Computed values

According to r²SCANh, monoclinic SnHf3O8 (P2, no. 3) has an average volume per atom of 12 Å³ per atom. According to r²SCAN, Na4Sr2MgSi2N6 (C2/m) has an average volume per atom of 14 Å³ per atom. At the r²SCAN+rVV10 level, cubic PdErSb (F-43m, no. 216) shows an average volume per atom of 23 Å³ per atom. At the r²SCAN level, monoclinic Na2InTiP3O12 (Cc, no. 9) shows an average volume per atom of 13 Å³ per atom. At the optB86b-vdW level, monoclinic In2CaF8 (P21/c, no. 14) shows an average volume per atom of 15 Å³ per atom. As measured, MgS (Fm-3m) has a volume of 17.61 Å³/atom (diffraction). According to r²SCAN+rVV10, wurtzite MgS (P63mc) has an average volume per atom of 22 Å³ per atom. Measurements on Cs2HfF6 (P-3m1) find a volume of 19.65 Å³/atom (diffraction). According to r²SCAN0, trigonal caesium hexafluorohafnate (P-3m1, no. 164) has an average volume per atom of 19 Å³ per atom. As measured, ZnSe (P63mc) has a volume of 22.39 Å³/atom (diffraction). According to HSE, 2H-zinc monoselenide has an average volume per atom of 23 Å³ per atom. As measured, BiTaO4 (Pnna) has a volume of 13.72 Å³/atom (diffraction). At the r²SCANh level, orthorhombic bismuth orthotantalate (Pnna, no. 52) shows an average volume per atom of 14 Å³ per atom. According to r²SCAN, orthorhombic ZnCa2Si3 (Fmmm, no. 69) has an average volume per atom of 21 Å³ per atom. At the r²SCAN level, ScMgNi2Ge2 (P21/m) (no spin) shows an average volume per atom of 15 Å³ per atom. As measured, Al4C3 (R-3m) has a volume of 11.42 Å³/atom (diffraction). At the r²SCAN+rVV10 level, rhombohedral tetraaluminium tricarbide shows an average volume per atom of 11 Å³ per atom. At the r²SCAN level, tetragonal Bi3Ba5O (I4/mcm, no. 140) shows an average volume per atom of 39 Å³ per atom. At the r²SCAN+U level, tetragonal BaTbCuO5B (P4bm, no. 100) shows an average volume per atom of 12 Å³ per atom. At the r²SCAN level, tetragonal AlTi5Sb2 (I4/mcm, no. 140) shows an average volume per atom of 18 Å³ per atom. According to r²SCAN, tetragonal Ag2Li2Na (P4/mmm, no. 123) has an average volume per atom of 22 Å³ per atom. According to r²SCAN, trigonal Ti6ON (P-31c, no. 163) has an average volume per atom of 14 Å³ per atom. At the r²SCAN level, orthorhombic Ga2ZnPt5 (Cmmm, no. 65) shows an average volume per atom of 15 Å³ per atom. According to GGA-PBEsol, tetragonal Ni2ScSi3 (I4/mmm, no. 139) has an average volume per atom of 14 Å³ per atom. According to r²SCAN+rVV10, BiGeTe3 (P-31m) has an average volume per atom of 34 Å³ per atom. According to r²SCAN, B2 ScCd (Pm-3m) has an average volume per atom of 22 Å³ per atom. At the r²SCAN level, hexagonal MoHfC2 (P63/mmc, no. 194) shows an average volume per atom of 11 Å³ per atom. According to r²SCANh, cubic Au3NaO4 (Pm-3n, no. 223) has an average volume per atom of 13 Å³ per atom. According to r²SCAN+rVV10, tetragonal Zn2V (I4/mmm, no. 139) has an average volume per atom of 14 Å³ per atom. At the r²SCAN level, rhombohedral Sr2SbCl (R-3m, no. 166) shows an average volume per atom of 35 Å³ per atom. At the r²SCAN level, tetragonal LiNaS (P4/nmm, no. 129) shows an average volume per atom of 17 Å³ per atom. At the r²SCAN+rVV10 level, tetragonal MgCu2GeTe4 (I-42m, no. 121) shows an average volume per atom of 28 Å³ per atom. At the r²SCAN level, hexagonal Au6Ca2Si3 (P-62m, no. 189) shows an average volume per atom of 20 Å³ per atom. Experiment gives SrO2 (I4/mmm) a volume of 13.76 Å³/atom (diffraction). At the r²SCAN+rVV10 level, tetragonal strontium dioxide (I4/mmm, no. 139) shows an average volume per atom of 14 Å³ per atom. According to r²SCAN, cubic Ti3AlN4 (Pm-3m, no. 221) has an average volume per atom of 9 Å³ per atom. According to r²SCAN, cubic AlFeRh2 (Fm-3m, no. 225) has an average volume per atom of 13 Å³ per atom. According to r²SCAN, orthorhombic Y3GeSe2 (Immm, no. 71) has an average volume per atom of 25 Å³ per atom.